First-principles data

r2SCAN run on Zn3HgCd6S2Te8 (space group P1, #1) finished: calculated smallest direct gap = 0.904 eV
rVV10 run on C14H14N4O6 (space group P-1, #2), +2.4% strain applied along the [010] axis finished: volume = 8.8 Å³ per atom [experimental value: unstrained C14H14N4O6 (P-1): volume 9.12 Å³/atom (100 K, diffraction)]
rev-vdW-DF2 run on Pd4Te3SeBr8 (space group Cm) finished: calculated band gap = 0.37 eV
MACE-MPA-0 (machine-learned potential) run on Ta12FeOs3 (space group I4/mmm) finished: elastic constant C44 = 94.95 GPa, Poisson's ratio (Hill average) = 0.358, longitudinal speed of sound in a polycrystal = 4.910 km/s, transverse speed of sound in a polycrystal = 2.309 km/s, elastic Debye temperature = 300.8 K
HSE06+D3(BJ) run on C8H8N2O2 (space group C2/c, #15), at 4.5 GPa finished: calculated smallest direct gap = 3.496 eV
SevenNet-0 (machine-learned potential) run on MnWN2 (space group P6_3/mmc, #194) finished: lowest optical phonon at the zone centre (negative if imaginary) = 61.61 cm⁻¹
HSE06+D3 run on PtS2 (space group R-3m), at 8 GPa finished: lattice constant a = 3.439 Å, lattice constant c = 16.66 Å, density = 7.566 g/cm³, mean distance to the nearest neighbour = 2.341 Å, shortest distance from Pt to its first shell of neighbours = 2.341 Å, longest distance from Pt to its first shell of neighbours = 2.341 Å [experimental value: PtS2 (P-3m1) at ambient pressure: density 7.85 g/cm³ (300 K)]
MACE-MPA-0 (machine-learned potential) run on BaSiP2O8 (space group C2/m), -2.4% biaxial strain in the (001) plane, other dimensions held finished: energy relative to the unstrained cell = 13.53 meV/atom, mean in-plane stress, positive in tension = -7.271 GPa
r2SCAN run on Ag3SbO4 (space group C2/c, #15) (remark: doubtful: the gap is so narrow that the bands may be crossed or inverted) finished: calculated band gap = 0.05 eV
PBEsol run on H4PbPCl3 (space group R3, #146) finished: density = 3.236 g/cm³, mean distance to the nearest neighbour = 1.920 Å, lattice constant a = 7.821 Å, lattice constant c = 10.13 Å, mean distance from the P site to its 4 nearest neighbours = 1.424 Å
r2SCAN+D3(BJ) run on C6H4BrNO3 (space group P21/c), at 3 GPa (remark: doubtful) finished: hole mass (harmonic mean over directions) = 0.996 m_e
WC run on BaPt (space group P6_3/mmc, #194) finished: volume = 29.4 Å³ per atom [experimental value: volume 30.01 Å³/atom (293 K, diffraction)]
HSE06+D3(BJ) run on C5H10N2Te2 (space group C2/c), at 4 GPa finished: calculated band gap = 1.80 eV
r2SCAN+rVV10 run on TiSnSe4 (space group Imm2, #44) finished: density = 5.311 g/cm³, mean distance to the nearest neighbour = 2.536 Å, lattice constant a = 3.643 Å, lattice constant b = 5.543 Å, lattice constant c = 14.94 Å, mean distance from the Ti site to its 8 nearest neighbours = 2.702 Å
r2SCAN+D3(BJ) run on VTaCTe2 (space group P3m1) finished: density of states within about 0.2 eV of the Fermi level = 0.320 states/eV per atom
HSE06 run on TlLuTe2 (space group P63/mmc), on the lattice of CsLuTe2 finished: bulk modulus = 17 GPa
r2SCANh run on AgCd2GaSe4 (space group Cm, #8), +2% (010) biaxial strain finished: calculated band gap = 0.54 eV [experimental value: unstrained AgCd2GaSe4 (phase not stated): band gap 1.74 eV (77 K, approximate value)]
HISS run on C12H12Cl4N2Ni (space group P-1, #2) finished: mean electron mass = 1.08 electron masses
evGW0@r2SCAN run on InGaAl2N4 (space group P3m1) finished: calculated band gap = 2.52 eV
TM run on CrSb2O6 (space group P4_2/mnm, #136) (remark: doubtful: it includes the strain energy of another functional's geometry) finished: energy of formation = -1.68 eV per atom
PBEsol run on PbSi6CGe6 (space group Cm, #8) finished: volume = 20.2 Å³ per atom
SCAN run on K2NiF4-type Ca2GeO4, +1.5% (100) biaxial strain finished: calculated band gap = 3.57 eV
rMS-RPBEl run on KN3 (space group R-3m) finished: volume = 23.2 Å³ per atom [experimental value: KN3 (I4/mcm): volume 16.62 Å³/atom (diffraction)]
LDA run on RhCuAl3 (space group I4mm) (remark: doubtful: it includes the strain energy of another functional's geometry) finished: energy of formation = -0.49 eV per atom